Rh$_2$Ni$_4$AlGe$_5$ (I4/mmm) by PET-OMat-S (machine-learned potential) (remark: without LO-TO splitting) => highest Γ-point phonon frequency 287 1/cm
Pd2InF8 (C2/m), -0.5% uniaxial strain along [010] by r2SCAN meta-GGA => V/N 14 A^3/atom
LuScCu$_2$O$_2$Te$_2$ (P4mm) by optPBE-vdW => V/N 18 A^3/atom
ordered GaTe$_{0.5}$S$_{0.5}$ (P6$_3$mc), at 1 GPa by HSE06+D3 => a-axis length 3.820 Å, unit cell dimension c 16.15 Å, calculated density 4.869 g/cc, average nearest-neighbor distance 2.460 Å, shortest bond length from S to its first coordination sphere 2.404 Å, longest S bond length in the first coordination shell 2.404 Å
Sc2ZrMg (Pmmm) by PET-OMat-S (machine-learned potential) => bulk modulus B 51 GPa
In$_2$Sc$_3$P$_3$N$_2$ (C2/m) by r2SCAN meta-GGA => mean bond length at the N site for 6-fold coordination 2.485 Å, mean bond length at the P site for 6-fold coordination 2.668 Å
GeSi5C2 (Amm2), at 4.5 GPa by r2SCAN meta-GGA => computed band-gap energy 0.0 eV
ordered PbSnSeTe$_{0.5}$S$_{0.5}$ (Pmm2) by vdW-DF2 => V/N 34 A^3/atom
Tl2NiBr5 (I4mm) by DFT-LDA => net spin moment 0.1 μ_B/atom
Si$_5$C$_3$Ge$_2$ (Imm2) by SevenNet-l3i5 (machine-learned potential) => formation energy per atom 0.1 eV/atom
ordered Sn$_{0.875}$Ge$_{0.125}$AsSe (P2), at 2 GPa by DD-r²SCANH => computed smallest valence-to-conduction band gap at the same k-point 1.908 eV
NaRhTe$_2$ (R$\bar{3}$m) by r2SCAN meta-GGA => lattice thermal conductivity (κ$_{xx}$ + κ$_{yy}$ + κ$_{zz}$)/3 at room temperature 2.559 W m⁻¹ K⁻¹, phonon thermal conductivity perpendicular to the c-axis at room temperature 3.387 W m⁻¹ K⁻¹, κ$_{ph}$ ∥ c at room temperature 0.902 W m⁻¹ K⁻¹, isotopically pure lattice thermal conductivity κ$_{pure}$ at room temperature, averaged over x, y and z 2.579 W m⁻¹ K⁻¹
Ba3Mn2S6 (I4/mmm) by PBEsol+SOC => density of states N(E) averaged over approximately E$_F$ ± 0.4 eV 0.334 states/eV per atom, largest local magnetic moment (spin contribution) 3.598 μ_B, highest atom-resolved orbital moment m$_L$ in absolute value 0.002 μ_B
SnSi3 (Pmmn), -1.5% uniaxial strain along [010] by r2SCAN meta-GGA => longest Sn bond length in the first coordination shell 2.593 Å, average lateral strain 0.322 %
Zr2TiHfN4 (I4/mmm) by rev-vdW-DF2 (remark: doubtful: it includes the strain energy of another functional's geometry) => formation energy per atom -2.0 eV/atom
ordered Mg$_{0.5}$Cd$_{0.25}$Zn$_{0.25}$Se$_{0.5}$S$_{0.5}$ (C2) by vdW-DF => V/N 26 A^3/atom
Cu$_2$ZnSnS$_4$ (I$\bar{4}$) by SevenNet-l3i5 (machine-learned potential) => minimum optical phonon frequency ω$_{min}$ at the Γ point (imaginary modes negative) 69.27 1/cm
HfTi2InC (P4/mmm) by WC => density of states N(E) averaged over approximately E$_F$ ± 0.2 eV 0.744 states/eV per atom
Al3BN3Sb (P3m1) by BLYP => V/N 15 A^3/atom
NbCo$_2$Pt (Fm$\bar{3}$m) by r2SCAN meta-GGA => net spin moment 0.9 μ_B/atom
ordered ZnSe$_{0.75}$Te$_{0.25}$ (Cm) by Stillinger-Weber (force field) => minimum optical phonon frequency ω$_{min}$ at the Γ point (imaginary modes negative) 77.60 1/cm
MnRuP$_4$ (P2/m) by AM05 (remark: doubtful: it includes the strain energy of another functional's geometry) => formation energy per atom -0.6 eV/atom
MgAl2O4 (Imma) by r2SCAN meta-GGA => minimum optical phonon frequency ω$_{min}$ at the Γ point (imaginary modes negative) 237.7 1/cm, lattice thermal conductivity (κ$_{xx}$ + κ$_{yy}$ + κ$_{zz}$)/3 at room temperature 47.49 W m⁻¹ K⁻¹, isotopically pure lattice thermal conductivity κ$_{pure}$ at room temperature, averaged over x, y and z 48.38 W m⁻¹ K⁻¹; vs lab value: MgAl2O4 (spinel, Fd-3m): thermal conductivity 15.1 W/(m K) (ceramic)
Ru$_7$Cu (Fm$\bar{3}$m) by r2SCAN meta-GGA => electron-phonon mass enhancement parameter λ 1.098, average distance an electron travels between collisions at room temperature 2.252 nm
CePdBi (P6$_3$/mmc) by DFT-LDA => net spin moment 0.3 μ_B/atom
BaO (F$\bar{4}$3m) by DFT (PBEsol) (remark: without LO-TO splitting) => highest Γ-point phonon frequency 270 1/cm; vs lab value: BaO (Fm-3m): highest zone-centre phonon 146 cm⁻¹ (infrared TO mode)
Ti2RuB2 (P4/mbm) by optB86b-vdW => formation energy per atom -0.9 eV/atom
ordered Hf$_{0.25}$Zr$_{0.75}$N (Pm$\bar{3}$m) by PBEsol+SOC => density of states N(E) averaged over approximately E$_F$ ± 0.2 eV 0.328 states/eV per atom
Cu$_3$AlGa$_2$S$_6$ (C2/m) by r2SCAN meta-GGA => V/N 19 A^3/atom
Sr$_2$Cd$_2$In$_6$O$_{12}$Te (Fmm2) by DFT (PBEsol) => isotropic shear modulus μ (Hill approximation) 8.31 GPa, modulus of elasticity (Hill average) 23.87 GPa, maximum zone-centre vibrational frequency of the computational cell 638.5 1/cm, ν$_H$ 0.436, polycrystalline longitudinal elastic wave velocity v$_l$ 3.930 km s⁻¹, isotropic aggregate V$_S$ 1.322 km s⁻¹
CaNbSbO$_6$ (Cm) by DD-r²SCANH => computed smallest valence-to-conduction band gap at the same k-point 5.848 eV
Cs3TaS4 (I-43m) by HSE06 hybrid DFT => V/N 38 A^3/atom; vs lab value: Cs3TaS4 (Pnma): volume 35.46 Å³/atom (153 K, diffraction)